## ZrO2 (zirconium oxide) (R-3m, No. 166)
HSE06+D3(BJ) results
average volume per atom: 13.0 Å3/atom
experiment: ZrO2 (P21/c): volume 11.88 Å³/atom (diffraction)

## Rb2CaCl2Br2 (I4/mmm, No. 139)
mBEEF results
average volume per atom: 36.4 Å3/atom

## Ti3Te2 (I4/mmm)
r2SCAN+D3(BJ) results
average volume per atom: 21.5 Å3/atom

## CaGa2SiN4 (I-42m)
PBEsol results
average volume per atom: 11.6 Å3/atom

## Cu3Ni3Sn2 (Fmmm, No. 69), -3% biaxial strain parallel to (100)
PBEsol results
average volume per atom: 12.7 Å3/atom

## Mg2GeO4 (magnesium orthogermanate) (Cmc21, No. 36)
SCAN+rVV10 results
average volume per atom: 9.3 Å3/atom
experiment: Mg2GeO4 (Fd-3m): volume 10.01 Å³/atom (diffraction)

## Sr2Sc2Si2O (I4/mmm, No. 139)
r2SCAN-L results
average volume per atom: 22.2 Å3/atom

## CrTe2 (chromium ditelluride) (Pa-3, No. 205)
PBEsol results
average volume per atom: 22.8 Å3/atom